Computed values

Within HSE06 hybrid DFT, MgCoGe (P4/nmm, no. 129) (+0.75% biaxial strain in the (001) plane) is found to have a cell volume per atom of 15.3 Å^3/atom.
Within DFT (PBEsol), La2FeNiO6 (R-3) is found to have a net spin moment of 0.40 μ_B/atom.
CsYTe2 (P-3m1) was studied in TPSSh, where its calculated smallest direct gap equals 2.302 eV.
AgAlSe2 (P42/m, no. 84) was studied in vdW-DF3-opt1 (remark: without LO-TO splitting), where its highest Γ-point phonon frequency equals 423 1/cm.
In2AlGaP3As (Cm, no. 8) (+1% biaxial strain in the (010) plane) was studied in r2SCAN meta-GGA, where its energy difference ΔE with respect to the unstrained lattice equals 2.247 meV per atom and its average in-plane stress (tensile positive) equals 1.514 GPa.
Within HSE06+BSE, CsO3I (R3m, no. 160) is found to have an E_b (lowest direct exciton) of 0.904 eV, a lowest optically allowed excitonic transition energy of 3.658 eV and an index of refraction at 589 nm (excitons included) of 1.949.
AgSn2 (I4/mcm) was studied in r2SCAN+SOC, where its density of states within about 0.2 eV of the Fermi energy equals 0.397 states/eV per atom.
MoGaOCl4 (C2, no. 5) was studied in r2SCAN+rVV10, where its net spin moment equals 0.14 μ_B/atom.
AgCd2AlO4 (I-42m, no. 121) was studied in mBEEF, where its formation energy from the elements equals -1.65 eV per atom.
Within rSCAN, CsF3 (R-3m, no. 166) is found to have a calculated smallest direct gap of 2.830 eV.
CaScCu2Si2 (P-3m1, no. 164) was studied in r2SCAN meta-GGA, where its theoretical density equals 4.227 g/cm³, its mean NN distance equals 2.585 angstrom, its a equals 4.149 angstrom, its c-axis length equals 7.069 angstrom and its avg. NN distance at the Si site (3 neighbors) equals 2.398 angstrom.
Within r2SCAN meta-GGA, VCo3Zn2 (P4/mmm) is found to have a density of states within about 0.2 eV of the Fermi energy of 0.508 states/eV per atom.
Zr2TaNbO8F2 (P2) was studied in HSE06+BSE, where its E_b (lowest direct exciton) equals 0.952 eV and its index of refraction at 589 nm (excitons included) equals 2.158.
Within DFT (PBEsol), Al3BN2As2 (Cm, no. 8) is found to have a lowest zone-center optical phonon frequency (negative if imaginary) of 87.26 1/cm.
CsAgPo (P4/nmm, no. 129) was studied in DFT (PBEsol) (remark: without LO-TO splitting), where its highest Γ-point phonon frequency equals 95 1/cm.
Ga3AlPBiAs2 (Pm, no. 6) was studied in r2SCAN meta-GGA, where its cell volume per atom equals 24.1 Å^3/atom.
Sc3Cu2Al (P4/mmm, no. 123) was studied in HSE06 hybrid DFT, where its density of states within about 0.4 eV of the Fermi energy equals 0.478 states/eV per atom.
Within r2SCAN meta-GGA, MnSiO3 (R-3, no. 148) is found to have a formation energy from the elements of -2.51 eV per atom. When MnSiO3 (P-1) is measured, the formation enthalpy is -1320.9 kJ/mol (298 K).
NiPt2 (I4/mmm, no. 139) was studied in HSE06 hybrid DFT, where its calculated E_g equals 0.00 eV.
Within DFT (PBEsol), Au (+3% uniaxial strain along [110]) (remark: doubtful) is found to have an energy difference ΔE with respect to the unstrained lattice of 3.362 meV per atom.
Within MS-B86bl, Hf2NbSi (P4/mmm) is found to have a formation energy from the elements of -0.33 eV per atom.
Within DFT (PBEsol), Ga7AlN5As3 (P3m1, no. 156) (-3% biaxial strain in the (0001) plane) is found to have a perpendicular strain ε_⊥ along the (0001) normal of 1.696 %.
Within HISS, SrOBr (C2/m, no. 12) (at 6 GPa) is found to have a calculated E_g of 5.43 eV.
Within r2SCAN meta-GGA, Ti4ZnInN2 (P-6m2) (-1% uniaxial strain along [1-100]) is found to have a density of states within about 0.2 eV of the Fermi energy of 0.461 states/eV per atom, an energy difference ΔE with respect to the unstrained lattice of 1.010 meV per atom and a σ_uniaxial (tensile > 0) of -2.579 GPa.
KLi2F3 (Immm, no. 71) was studied in BLYP, where its cell volume per atom equals 12.3 Å^3/atom.
alpha-Zn2V2O7 (C2/c) (-1.5% uniaxial strain along [001]) was studied in r2SCAN meta-GGA, where its a equals 7.476 angstrom, its cell length b equals 8.319 angstrom, its c-axis length equals 9.946 angstrom, its theoretical density equals 3.973 g/cm³, its mean NN distance equals 1.740 angstrom and its shortest center-to-vertex distance in the Zn coordination polyhedron equals 1.939 angstrom. In experiments on Zn2V2O7 (alpha, monoclinic, C2/c), a = 7.428, b = 8.329, c = 10.089 Å (300 K, powder XRD, on the paper's own axes).
BaMgTl2Cl6 (R-3) was studied in DFT-LDA, where its cell volume per atom equals 28.1 Å^3/atom.
Sr2SnI6 (C2/m, no. 12) (+1.5% biaxial strain in the (001) plane) was studied in rVV10, where its energy difference ΔE with respect to the unstrained lattice equals 1.578 meV per atom and its average in-plane stress (tensile positive) equals 0.374 GPa.
Within DFT (PBEsol), ScCu4Ga (F-43m, no. 216) is found to have a formation energy from the elements of -0.29 eV per atom.
Within rVV10, AuPt2Zn (I-4m2, no. 119) (-1% biaxial strain in the (001) plane) is found to have a density of states within about 0.2 eV of the Fermi energy of 0.625 states/eV per atom and a Fermi-surface average of v_F of 4.093 10⁵ m/s.
A-type Y2O3 (+1.5% uniaxial strain along [1-100]) was studied in BEEF-vdW, where its calculated E_g equals 4.22 eV. Experimentally, unstrained Y2O3 (cubic, Ia-3) has a band gap of 5.6 eV.
PdGa (Pnma) was studied in HSE06 hybrid DFT, where its density of states within about 0.2 eV of the Fermi energy equals 0.265 states/eV per atom.